| compound | space group | case | observed | theory | result |
|---|---|---|---|---|---|
| gray selenium (Se) | - | +1.6% biaxial strain in the (0001) plane | - | optB88-vdW | lowest optical phonon frequency at Γ (imaginary shown as negative) 111.4 cm-1 |
| lithium iodide (LiI) | Fm-3m | -3% biaxial strain in the (001) plane | unstrained LiI (Fm-3m): electronic permittivity = 3.8, refractive index = 1.955 (at 589.3 nm) | DFT (PBEsol) | lowest optical phonon frequency at Γ (imaginary shown as negative) 108.3 cm-1; mean high-frequency relative permittivity 4.472; directionally averaged long-wavelength refractive index 2.115; linear birefringence (e-ray index minus o-ray index) 0.009 |
| HgZnSSe | P4/mmm | - | - | PET-OMat-S (machine-learned potential) | lowest optical phonon frequency at Γ (imaginary shown as negative) -128.9 cm-1 |
| MnFe4Pt2Co3 | Pm | - | - | PET-OMat-S (machine-learned potential) | lowest optical phonon frequency at Γ (imaginary shown as negative) 75.67 cm-1 |